{"formula": "ordered Hg0.5Zn0.5Se0.5Te0.5", "sg": "#1", "case": "P1 site ordering, fraction of unlike pairs = 58%", "xc": "DFT-r2SCAN", "hole conductivity effective mass (directional harmonic mean) [m₀]": 0.134, "ΔE relative to the Cc configuration [meV/atom]": 9.804}
{"formula": "Re-Fe-Al compound Re4FeAl5", "sg": "#123", "xc": "DFT-PBEsol", "theoretical density [g/cc]": 11.49, "mean nearest-neighbour distance [Å]": 2.584, "cell length a [Å]": 2.968, "unit cell dimension c [Å]": 15.35, "average Re-site bond length (first coordination sphere) [Å]": 2.766}
{"formula": "ordered Mo0.75W0.25O3", "sg": "#8", "case": "ε_biax = +3% in the (001) plane", "xc": "HSEsol", "theoretical electronic band gap [eV]": 3.38}
{"formula": "Sn2Ge2Si3", "sg": "#160", "case": "ε_biax = +1.6% in the (0001) plane", "xc": "DFT-PBEsol", "atomic volume [Å^3/atom]": 25.2}
{"formula": "ordered PbSe0.8Te0.2", "sg": "#194", "xc": "DFT-r2SCAN", "remark": "doubtful: it includes the strain energy of another functional's geometry", "ΔE relative to the P3m1 configuration [meV/atom]": -0.765}
{"formula": "La-Pt-Cd compound La2Pt3Cd3", "sg": "#38", "xc": "DFT-PBEsol", "ΔEf [eV atom⁻¹]": -0.60}
{"formula": "Au-Cu-Hg compound Au4Cu3Hg", "sg": "#139", "xc": "DFT-HSE06", "atomic volume [Å^3/atom]": 15.9}
{"formula": "Co-Cu-Al compound CoCu4Al7", "sg": "#35", "xc": "DFT-PBEsol", "ΔEf [eV atom⁻¹]": -0.13}
{"formula": "ordered GaP0.25As0.25Sb0.5", "sg": "#38", "xc": "DFT-PBEsol", "Voigt–Reuss–Hill shear modulus [GPa]": 35.51, "Young's modulus E in the Hill approximation [GPa]": 89.25, "Poisson's ratio from the Hill-averaged bulk and shear moduli": 0.257, "Vickers hardness predicted by an empirical model [GPa]": 5.363, "aggregate compressional wave velocity VP [km s⁻¹]": 4.542, "isotropic aggregate VS [km s⁻¹]": 2.599}
{"formula": "Mg3SnSe2Te2", "sg": "#160", "xc": "vdW-DF-cx", "theoretical electronic band gap [eV]": 0.50}
{"formula": "Ni-Cu-Ga compound Ni3Cu3Ga2", "sg": "#47", "xc": "MACE-MPA-0 (machine-learned potential)", "atomic volume [Å^3/atom]": 12.0}
{"formula": "Mg-V-Rh compound MgVRh2", "sg": "#225", "xc": "DFT-r2SCAN", "theoretical density [g/cc]": 8.341, "mean nearest-neighbour distance [Å]": 2.629, "cell length a [Å]": 6.072, "mean distance between the vanadium site and the 8 closest atoms [Å]": 2.629}
{"formula": "Ir-Sn compound Ir3Sn4", "sg": "#166", "xc": "DFT (LDA)", "theoretical electronic band gap [eV]": 0.00}
{"formula": "ordered Sn0.6Ge0.4", "sg": "#44", "case": "-0.5% uniaxial deformation along [001]", "xc": "DFT-r2SCAN", "cell length a [Å]": 4.399, "lattice parameter b [Å]": 22.08, "unit cell dimension c [Å]": 6.157, "theoretical density [g/cc]": 5.569, "mean nearest-neighbour distance [Å]": 2.624, "minimum first-shell coordination distance d_min of Sn [Å]": 2.653}
{"formula": "ZnSc2GeN4", "sg": "#121", "case": "fixed ZnIn2GeN4 cell", "xc": "DFT-PBEsol", "mean nearest-neighbour distance [Å]": 1.977, "mean distance between the scandium site and the 4 closest atoms [Å]": 2.093}
{"formula": "CoPt2Pd", "sg": "P4/mmm", "case": "spins 90° spiral", "xc": "DFT (LDA)", "net spin moment [μB per atom]": 0.00}
{"formula": "CaNiF6", "sg": "R-3", "case": "+3.6% biaxial strain in the (11-20) plane", "xc": "DFT-r2SCAN", "strong-absorption onset (α = 10 μm⁻¹) [eV]": 2.845, "extinction coefficient k at 589 nm": 0.004, "193 nm refractive index": 0.040, "extinction coefficient k at 193 nm": 0.218}
{"formula": "URh2Si2 (uranium rhodium silicide)", "sg": "#139", "case": "ε_biax = +1.2% in the (110) plane", "xc": "SevenNet-l3i5 (machine-learned potential)", "atomic volume [Å^3/atom]": 16.6, "expt.": "unstrained URh2Si2 (I4/mmm): volume 15.94 Å³/atom (diffraction)"}
{"formula": "Ac2HfN2O2", "sg": "I4/mmm", "xc": "mBEEF", "atomic volume [Å^3/atom]": 16.2}
{"formula": "ordered Hf0.5Zr0.5Mo3N4", "sg": "#69", "xc": "MS2", "N(E) within ~0.4 eV of EF [states/eV per atom]": 0.520}
{"formula": "VNiSb (vanadium nickel antimonide)", "sg": "#62", "case": "fixed VNiAs cell", "xc": "DFT-HSE06", "theoretical electronic band gap [eV]": 0.00}
{"formula": "Mg2ZnO3", "sg": "I4/mmm", "case": "+1% biaxial strain in the (100) plane", "xc": "DFT-PBEsol", "remark": "doubtful", "hole conductivity effective mass (directional harmonic mean) [m₀]": 0.841}
{"formula": "C12H8O4S4", "sg": "C2221", "case": "+2.4% biaxial strain in the (001) plane, other dimensions held", "xc": "rVV10", "remark": "doubtful", "hole conductivity effective mass (directional harmonic mean) [m₀]": 9.108}
{"formula": "Mo-Ni compound Mo5Ni4", "sg": "#139", "case": "+2% uniaxial deformation along [110]", "xc": "rMS-RPBEl", "N(E) within ~0.2 eV of EF [states/eV per atom]": 0.942}
{"formula": "C6Br6", "sg": "#14", "case": "fixed C6Cl6 cell", "xc": "PET-MAD-S 1.6+D3(BJ) (machine-learned potential)", "Voigt–Reuss–Hill shear modulus [GPa]": 14.90, "Young's modulus E in the Hill approximation [GPa]": 39.16, "Poisson's ratio from the Hill-averaged bulk and shear moduli": 0.314}
{"formula": "PtP", "sg": "R-3m", "case": "-3% biaxial strain in the (0001) plane", "xc": "TASK", "theoretical electronic band gap [eV]": 0.00}
{"formula": "TaP", "sg": "I41md", "case": "-3% biaxial strain in the (100) plane", "xc": "DFT-r2SCAN", "spectral reflectance at 589 nm [%]": 49.33, "589 nm refractive index": 4.289, "193 nm refractive index": 2.668, "extinction coefficient k at 193 nm": 2.506}
{"formula": "TiSi3O8", "sg": "#10", "case": "ε_biax = +1% in the (001) plane", "xc": "DFT-PBEsol", "remark": "doubtful", "average electron effective mass [m₀]": 1.09}
{"formula": "SnMo3Se2Te6", "sg": "#156", "xc": "BEEF-vdW", "N(E) within ~0.4 eV of EF [states/eV per atom]": 0.269}
{"formula": "Sr2SnRuO6 (strontium tin ruthenium oxide)", "sg": "#12", "xc": "DFT-r2SCAN", "remark": "doubtful", "N(E) within ~0.2 eV of EF [states/eV per atom]": 0.407}
{"formula": "Pt5CuP (platinum copper phosphide)", "sg": "#123", "case": "+2.4% uniaxial deformation along [100]", "xc": "DFT-r2SCAN", "unit cell dimension c [Å]": 6.902, "theoretical density [g/cc]": 16.99, "mean nearest-neighbour distance [Å]": 2.518, "minimum first-shell coordination distance d_min of Cu [Å]": 2.754, "longest Cu bond length in the first coordination shell [Å]": 2.814, "average strain perpendicular to the loading direction [%]": -0.924}
{"formula": "Ba3In2O6", "sg": "I4/mmm", "case": "-2.4% biaxial strain in the (001) plane", "xc": "SCAN0", "theoretical electronic band gap [eV]": 3.28, "expt.": "unstrained Ba3In2O6 (tetragonal, I4/mmm): band gap 2.8 eV (powder)"}